## burnt lime (CaO)
LDA results
density: 3.543 g/cm³
mean distance to the nearest neighbour: 2.360 Å
lattice constant a: 4.720 Å
mean distance from the O site to its 6 nearest neighbours: 2.360 Å
experiment: density 3.32 g/cm³ (293 K, approximate), a = 4.813 Å (cubic, powder, phase in biochar gasified at 600 C, XRD Rietveld refinement)

## antiperovskite Ca3PbO (Pm-3m), -1% uniaxial strain along [110]
MACE-MPA-0 (machine-learned potential) results
energy relative to the unstrained cell: 0.752 meV/atom
uniaxial stress, positive in tension: -1.027 GPa

## orthorhombic FeCo3 (Cmmm, orthorhombic), +2.25% [001] uniaxial strain, lateral dimensions fixed
GGA-PBE results
density of states within about 0.2 eV of the Fermi level: 1.016 states/eV per atom
mean Fermi velocity: 3.080 10⁵ m/s
spin polarisation near the Fermi level: -69.40 %
largest spin moment on one atom: 2.541 μB

## orthorhombic TaW2O8 (Amm2, orthorhombic)
GGA-PBE results
computed band gap: 0.0 eV

## rhombohedral Pb2CGe (R3m, rhombohedral), +5.4% shear, axes [0001] and [1-100]
GGA-PBEsol results
mean distance to the nearest neighbour: 2.404 Å
shortest distance from Pb to its first shell of neighbours: 2.277 Å
longest distance from Pb to its first shell of neighbours: 2.439 Å

## YVO4 (I41/amd), +1.5% uniaxial strain along [110]
MACE-MPA-0 (machine-learned potential) results
volume: 14 Å³/atom
experiment: unstrained YVO4 (I41/amd): volume 13.28 Å³/atom (diffraction)

## rock-salt sodium hydride
PBE+SOC results
remark: without LO-TO splitting
highest zone-center phonon frequency: 544 cm-1
experiment: highest zone-centre phonon 500.3 cm⁻¹ (powder, zone-centre TO phonon)

## orthorhombic YNi2CAs (Cmcm, orthorhombic)
GGA-PBE results
lattice constant a: 3.678 Å
lattice constant b: 11.13 Å
lattice constant c: 6.850 Å